ZrCo6SiGe5 (P-6m2, No. 187) (+1.5% [1-100] uniaxial strain) was studied in GGA-PBEsol, where its average strain perpendicular to the loading direction equals -0.315 %.
Within GGA-PBEsol, ordered CrSe0.5Te0.5 (Pmn21, No. 31) (+1.6% [100] uniaxial strain) is found to have a net magnetization of 0.00 μB per atom.
C15 Mn2Zr (alternating spin-up and spin-down (001) planes) was studied in r²SCAN (remark: doubtful: it includes the strain energy of another functional's geometry), where its ΔE vs. FM start equals -129.8 meV per Mn atom.
Within r²SCAN, cubic cobalt hexafluorozirconate (Fm-3m, No. 225) is found to have an a-axis length of 8.050 Å, a calculated density of 3.364 g/cm^3 and an average nearest-neighbor distance of 2.012 Å. Experimentally, it has a = 8.021 Å (ordered ReO3 type, cubic, 298 K).
Within GGA-PBE, a sheet of GaS (+1.6% uniaxial strain in its plane, at right angles to a shortest lattice vector, other dimensions held) is found to have a conduction band minimum below the vacuum level of 3.97 eV.
Within PET-OMAD-S (machine-learned potential), CaHfTa2O8 (P2) (-2.4% uniaxial strain along [001]) is found to have an elastic strain energy of 4.217 meV atom⁻¹ and a uniaxial stress σ (positive in tension) of -4.555 GPa.
Within RPBE, Mo2CoCu (Pmm2) (at 8 GPa) is found to have a cell volume per atom of 13.1 Å3/atom.
Within DFT-LDA, ordered ZnS0.5Se0.5 (Cm, No. 8) (sheared by +5.4% between the [001] and [010] axes) is found to have a mh* (harmonic average over directions) of 0.359 m0, an elastic strain energy of 5.058 meV atom⁻¹ and a shearing stress (τ) of 1.460 GPa.
AuCu3O2 (R-3m) was studied in GW (G0W0@PBE), where its theoretical min. direct gap equals 0.895 eV.
Within GGA-PBEsol, Al2Ga4N3P3 (P3m1, No. 156) ((0001) in-plane biaxial strain of +1%) is found to have an a-axis length of 3.515 Å, a unit-cell edge length c of 17.22 Å, a calculated density of 4.217 g/cm^3, an average nearest-neighbor distance of 2.068 Å, a shortest Al–X distance (X in the first shell) of 1.885 Å and a longest Al–neighbour distance in the first coordination sphere of 2.081 Å.
Within GGA-PBEsol, Hf2PbBaO6 (Pmm2, No. 25) is found to have a cell volume per atom of 14.4 Å3/atom.
An atomically thin sheet of PbO (lead(II) oxide) (uniaxial ΔL/L0 = -3% along the in-plane direction orthogonal to a shortest lattice vector) was studied in GGA-PBE, where its average nearest-neighbor distance equals 2.334 Å, its out-of-plane distance between the outermost atoms equals 2.391 Å, its shortest Pb–X distance (X in the first shell) equals 2.334 Å, its longest Pb–neighbour distance in the first coordination sphere equals 2.371 Å and its resulting in-plane strain in the transverse direction equals 3.045 %.
Sn4GeSeTe4 (R3m) (on the lattice of Pb4GeSeTe4) was studied in PW91, where its theoretical electronic band gap equals 0.51 eV.
Within GGA-PBE, ZrHfPb2O6 (P4/mmm, No. 123) (constrained to the Pb2HfTiO6 lattice) is found to have a theoretical min. direct gap of 2.379 eV.
Within PET-OMat-S (machine-learned potential), Zn3HgS3Se (P3m1, No. 156) is found to have an elastic modulus C44 of 21.73 GPa, an isotropic Poisson ratio (VRH) of 0.315, a polycrystalline longitudinal sound velocity of 4.162 km s⁻¹, a polycrystalline transverse sound velocity of 2.162 km s⁻¹ and a θD from elastic constants of 255.0 K.
Within DFT-LDA, LiInO2 (I41/amd) (+2% uniaxial strain along [001], other dimensions held) is found to have a theoretical electronic band gap of 1.98 eV. Experimentally, unstrained LiInO2 (tetragonal, I41/amd) has a band gap of 4.0 eV (powder, UV-vis diffuse reflectance).
Within PET-OMat-S (machine-learned potential), BaMg2Bi2 (P-3m1) (remark: without LO-TO splitting) is found to have an ω_max(Γ) of 219 cm-1.
Within HSE06@PBE, MoW2O9 (Cmmm, No. 65) ((100) in-plane biaxial strain of +3%) is found to have a theoretical min. direct gap of 2.554 eV.
MnGe3Te4 (Cmmm, No. 65) was studied in MACE-MPA-0 (machine-learned potential), where its cell volume per atom equals 26.6 Å3/atom.
Within PBEsol+D3, orthorhombic sodium hydroxide (initial space group Cmcm) (remark: doubtful: it relaxed to a cell whose proportions differ from the given one's by over 8%) is found to have a ΔEf of -1.53 eV atom⁻¹. When it is measured, the formation enthalpy is -426.6 kJ/mol (α, 298 K).
Fe4Ni2Ge5 (C2/m) was studied in GGA-PBE, where its a-axis length equals 9.943 Å, its lattice parameter b equals 7.794 Å, its unit-cell edge length c equals 7.761 Å and its β (conventional cell) equals 109.6 deg.
CrNbCN (P3m1, No. 156) was studied in GGA-PBE, where its calculated density equals 7.229 g/cm^3, its average nearest-neighbor distance equals 2.105 Å, its a-axis length equals 2.868 Å, its unit-cell edge length c equals 5.512 Å and its average distance from the Cr site to its 6 nearest neighbors equals 2.077 Å.
An atomically thin sheet of Bi3SbTe6 (under an in-plane biaxial strain of -1.2%) was studied in r²SCAN, where its theoretical min. direct gap equals 1.344 eV.
Within r²SCAN, Pb2VReO6 (C2/m) is found to have a net magnetization of 0.30 μB per atom.
ZnMg5O6 (Amm2, No. 38) was studied in GGA-PBE (remark: doubtful: it includes the strain energy of another functional's geometry), where its ΔEf equals -2.45 eV atom⁻¹.
Within GGA-PBEsol, ordered Si0.5Ge0.25Sn0.25 (P3m1, No. 156) ((0001) in-plane biaxial strain of -4.5%) is found to have a cell volume per atom of 22.6 Å3/atom.
MoWS4 (P-3m1) was studied in rVV10 (remark: doubtful: it includes the strain energy of another functional's geometry), where its ΔEf equals -0.90 eV atom⁻¹.
Sn2C3Si3 (P3m1, No. 156) (under 2 GPa) was studied in GGA-PBEsol, where its average DOS within approximately ±0.2 eV of the Fermi level equals 0.089 states/eV per atom.
Within GGA-PBEsol, an atomically thin sheet of NiBr2 (nickel bromide) is found to have a valence band maximum below the vacuum level of 5.75 eV.
Within GGA-PBEsol, B2Al3P4As (R3m, No. 160) is found to have a θD from elastic constants of 568.5 K.
In4AlP5 (Imm2) was studied in PET-OMat-S (machine-learned potential) (remark: without LO-TO splitting), where its ω_max(Γ) equals 403 cm-1.
Within WC, Fe8Mo3Ti (P3m1, No. 156) is found to have an average DOS within approximately ±0.4 eV of the Fermi level of 1.385 states/eV per atom.